DFT results

Compound  Space group  System  Theory  Remark  Calculated band gap [eV]  experimental value
HfTa6Mo2  C2/m, #12  -  HSE  -  0.00  -
Fe6Ge2P  P-62m, #189  (10-10)-oriented surface, 5.5 Å film  HSE  -  0.00  -
InGa3AsPSb2  I2_12_12_1, #24  -  PBEsol+D3(BJ)  -  0.00  -
MnCoNiSe3  P21/m  sheet, 1 layer  r2SCAN+rVV10  doubtful  0.00  -
FeCoNi3  I4mm, #107  (110)-oriented surface, 6.9 Å film  TM  -  0.00  -
CaNi2In2  I4/mmm, #139  -  HISS  -  0.00  -
wolframite-type GaTaO4  P2/c, #13  (001)-oriented surface, 7.4 Å film  HSE  -  4.61  bulk GaTaO4 (P2/c): band gap = 4.61 eV (powder, diffuse reflectance)
Te2Se  R3m, #160  2D sheet, 1 layer  TASK  -  1.25  -
Fe3Pd2Pt2Ni2  Cm, #8  -  OFR2  -  0.00  -
Cr3Si4  I4/mmm, #139  (110)-oriented surface, 4.3 Å film  mBEEF  -  0.00  -
Ta2RuPt  C2/m  (001) surface, 14.5 Å film  HISS+SOC  -  0.00  -
Fe5Ir4  I4/mmm, #139  (100)-oriented surface, 7.8 Å film  r²SCAN  -  0.00  -
SrMgZn2Si2  P-3m1, #164  -  HSE  -  0.00  -
IrCoGa2  P4/mmm, #123  (110)-oriented surface, 4.2 Å film  r2SCAN+rVV10  -  0.00  -
Sr3AuIn3Ge2  P-62m, #189  -  HSE  -  0.00  -
K2PdSe2  Cmc21  -  r²SCAN  -  1.19  -
Mg4YCu2  R-3m, #166  -  r²SCAN  -  0.00  -
Hf3Co  Cmcm, #63  -  HSE  -  0.00  -
KTlCl2  R3m, #160  (11-20)-oriented surface, 8.7 Å film  GGA-PBEsol  -  3.81  -
MgMo4Ir5  P4/mmm, #123  -  HISS  -  0.00  -
Rh8Cu  I4/mmm  (110) surface, 22.6 Å film  HSE  -  0.00  -
MgInBr3  Pnma, #62  (010)-oriented surface, 5.9 Å film  HSE  -  4.17  -
ZrHgS2  C2/c, #15  -  BLYP  -  0.00  -
Mg4IrRh3  R-3m, #166  (10-10)-oriented surface, 3.8 Å film  HSE  -  0.00  -
Ti2MoPd  Fm-3m, #225  (110)-oriented surface, 4.4 Å film  HSE  -  0.00  -
Zr6RuSi2  P-62m  -  DFT-LDA  -  0.00  -
CaAgGa4  C2/m, #12  (110)-oriented surface, 10.2 Å film  HSE  -  0.00  -
Ti2Ru  Cmcm, #63  (110)-oriented surface, 8.9 Å film  HSE  -  0.00  -
LaCo2Zn5  -  (010)-oriented slab, about 7 Å thick (on the ordered crystal's own axes), with Cd for the outermost Zn  HSE  -  0.00  -
BeGeSb2  I-42d, #122  -  HSE  -  0.54  -
Mg3YSc3  P6_3/m, #176  -  HSE03  -  0.00  -
PdCu5Zn6  Cmmm  (010) surface, 17.2 Å film  HISS  -  0.00  -